[HSE06@PBE] anatase-type tin(IV) oxide: calculated electronic band gap = 3.5 eV; vs observed: SnO2 (phase not stated): band gap = 3.5 eV (before swift heavy ion irradiation)
[TPSS] Al3P2As (space group Imm2), (010) slab, film 11.7 angstroms in thickness: calculated electronic band gap = 1.1 eV
[r²SCAN+rVV10] GeBi2Te4 (space group R3m): calculated electronic band gap = 0.4 eV; vs observed: GeBi2Te4 (alloy, R-3m): band gap = 0.18 eV (10 K, photon-energy-dependent ARPES)
[DFT (r2SCAN)] Co2AgCu4 (space group C2/m): calculated electronic band gap = 0.0 eV
[HSEsol] BiSb3S4Te2, sheet: calculated electronic band gap = 1.5 eV
[DFT-PBEsol] SrCaN (space group P2/m), (110) slab, film 12.6 angstroms in thickness: calculated electronic band gap = 0.0 eV
[DFT (r2SCAN)] Nb3V (space group Pmma), (100) slab, film 8.0 angstroms in thickness: calculated electronic band gap = 0.0 eV
[LDA (VWN)] BeCo (space group Pm-3m), (110) slab, film 14.5 angstroms in thickness: calculated electronic band gap = 0.0 eV
[DFT (r2SCAN)] ordered SnS1.5Se0.5 (space group P1): calculated electronic band gap = 2.1 eV
[PBE0@PBE] SrMgO2 (space group Pnma), (001) surface, 16.3 Å film: calculated electronic band gap = 5.2 eV
[DFT-PBE] β-trisilicon tetranitride, (0001) slab, film 5.9 angstroms in thickness: calculated electronic band gap = 2.3 eV; vs observed: bulk Si3N4 (amorphous): band gap = 5.0 eV (stoichiometric)
[DFT-PBEsol] CoPdSi2 (space group P21), (001) slab, film 4.6 angstroms in thickness: calculated electronic band gap = 0.0 eV